Computed values

Task: estimate the HSE06 result for monoclinic Au2P3 (C2/m) (+1.5% strain applied along the [001] axis) (remark: doubtful: the gap is so narrow that the bands may be crossed or inverted).
Answer: theoretical minimum direct energy gap 0.566 eV

Task: estimate the r2SCAN result for BaPbZr2O6 (Pmm2).
Answer: theoretical minimum direct energy gap 4.058 eV

Task: estimate the r2SCAN result for orthorhombic CdZnTe2 (Pmn21) ((001) plane strained biaxially by +1%).
Answer: theoretical minimum direct energy gap 1.351 eV

Task: estimate the HSE06@PBE result for GeO2 (P6422).
Answer: theoretical minimum direct energy gap 4.908 eV
Experiment gives GeO2 (rutile, P42/mnm) a band gap of 4.68 eV.

Q: What does WC give for monoclinic Sr2MgB2O6 (C2/m)?
A: The theoretical minimum direct energy gap is 4.476 eV.
In experiments on it, the optical gap is 7.21 eV (single crystal, UV cut-off edge in transmission).

Q: What does vdW-DF2 give for Al2SiO5 (Pnnm) (-0.75% biaxial strain in the (001) plane)?
A: The theoretical minimum direct energy gap is 4.965 eV.
In the lab, unstrained Al2SiO5 (andalusite, Pnnm) shows a band gap of 9.2 eV (300 K, normal-incidence specular reflectance).

Q: What does HSE03 give for orthorhombic ScPb2TaO6 (Pmm2) ((001) plane strained biaxially by +2%)?
A: The theoretical minimum direct energy gap is 3.466 eV.

Q: What does HSE06@PBE give for monoclinic GeSn2N4 (P21/m) (-2% strain applied along the [001] axis)?
A: The theoretical minimum direct energy gap is 1.867 eV.

Task: estimate the PBEsol result for wurtzite magnesium telluride (Cmc2₁ starting structure).
Answer: theoretical minimum direct energy gap 2.386 eV
In experiments on it, the band gap is 3.49 eV (β, wurtzite, direct).

Task: estimate the PBE result for rhombohedral Cd2AlNbS6 (R3).
Answer: theoretical minimum direct energy gap 1.048 eV

Q: What does PBE0 give for monoclinic Pt3S2Se4 (C2/m) ((001) plane strained biaxially by -1.6%)?
A: The theoretical minimum direct energy gap is 0.623 eV.

Task: estimate the r2SCAN result for trigonal Mo2S3Se (P3m1).
Answer: theoretical minimum direct energy gap 1.370 eV

Q: What does PBE+D3 give for trigonal MgCdZnO3 (P3m1) (+1.5% strain applied along the [0001] axis)?
A: The theoretical minimum direct energy gap is 0.534 eV.

Q: What does PBE give for trigonal GaAlN2 (P3m1)?
A: The theoretical minimum direct energy gap is 2.436 eV.

Task: estimate the optB88-vdW result for rhombohedral YAlO3 (yttrium monoaluminate) (R32) (constrained to the ScAlO3 lattice).
Answer: theoretical minimum direct energy gap 4.922 eV

Task: estimate the PBE result for wurtzite aluminium nitride (P63mc).
Answer: theoretical minimum direct energy gap 4.196 eV
In the lab, it shows a band gap of 6.2 eV (2H, direct).

Task: estimate the r2SCAN0 result for tetragonal HfGeSi2O8 (I-4m2).
Answer: theoretical minimum direct energy gap 3.982 eV

Q: What does HSE06@PBE give for monoclinic GeSi3O8 (P2/m)?
A: The theoretical minimum direct energy gap is 5.506 eV.

Task: estimate the HSE06 result for trigonal ScGa2BN4 (P3m1).
Answer: theoretical minimum direct energy gap 3.776 eV

Q: What does mBJ give for monoclinic Ge3Si (Cm)?
A: The theoretical minimum direct energy gap is 1.121 eV.

Q: What does PBEsol give for monoclinic Y3Sc2AlN6 (P2/m)?
A: The theoretical minimum direct energy gap is 0.146 eV.

Task: estimate the TASK result for tetragonal Pb2TiO4 (I4/mmm).
Answer: theoretical minimum direct energy gap 2.098 eV

Q: What does HSE06@PBE give for NaAgO2 (C2/m) (+4.5% shear strain between [010] and [100])?
A: The theoretical minimum direct energy gap is 2.692 eV.

Q: What does GW (G₀W₀@PBEsol) give for orthorhombic LaNbO4 (lanthanum orthoniobate) (Cmmm)?
A: The theoretical minimum direct energy gap is 3.889 eV.
In the lab, LaNbO4 (C2/c) shows an optical gap of 4.35 eV (from a fit that allows for excitons, at an unstated temperature, by diffuse reflectance, on a powder).